lutetium nickel borocarbide [No. 139] / optB88-vdW / volume: 10.6 Å³/atom
iron trigallide [No. 136] / r2SCAN-L / volume: 15.8 Å³/atom; vs lab value: volume 16.12 Å³/atom (diffraction)
CsBi4Te6 [C2/m] / DFT-r2SCAN / volume: 38.2 Å³/atom; vs lab value: volume 36.49 Å³/atom (293 K, diffraction)
CuMnO2 [No. 12] / r2SCANh / volume: 11.4 Å³/atom; vs lab value: volume 11.38 Å³/atom (diffraction)
shandite Co3Sn2S2 / r2SCAN+D4 / volume: 15.2 Å³/atom; vs lab value: volume 15.54 Å³/atom (diffraction)
perovskite barium zirconium sulfide [No. 62] / DFT-r2SCAN / volume: 25.1 Å³/atom
hexagonal erbium disilicide / r2SCAN0 / volume: 18.3 Å³/atom
brownmillerite Sr2Co2O5 [No. 46] / PBE+U / volume: 13.6 Å³/atom; vs lab value: volume 13.36 Å³/atom (diffraction)
copper iron sulfide [No. 122] / DFT (LDA) / volume: 15.9 Å³/atom; vs lab value: volume 18.22 Å³/atom (diffraction)
Ni3Sn-type lanthanum trialuminide / DFT-r2SCAN / volume: 22.4 Å³/atom
alpha-gadolinium dicarbide / AM05 / volume: 14.0 Å³/atom
rock-salt NaCl [Fm-3m] / revPBE / volume: 24.7 Å³/atom; vs lab value: volume 21.99 Å³/atom (293 K, diffraction)
FeSi-type chromium monosilicide / PET-OMat (a learned potential that was trained on PBE), at its own relaxed structure and not DFT's / volume: 12.1 Å³/atom; vs lab value: volume 12.33 Å³/atom (diffraction)
Rb3Nb2AsSe11 [No. 9] / r2SCANh / volume: 30.5 Å³/atom; vs lab value: volume 29.12 Å³/atom (diffraction)
LuFe2O4 [No. 166] / r2SCAN0 / volume: 12.0 Å³/atom; vs lab value: volume 12.34 Å³/atom (diffraction)
YAu2 [No. 139] / vdW-DF-cx / volume: 20.3 Å³/atom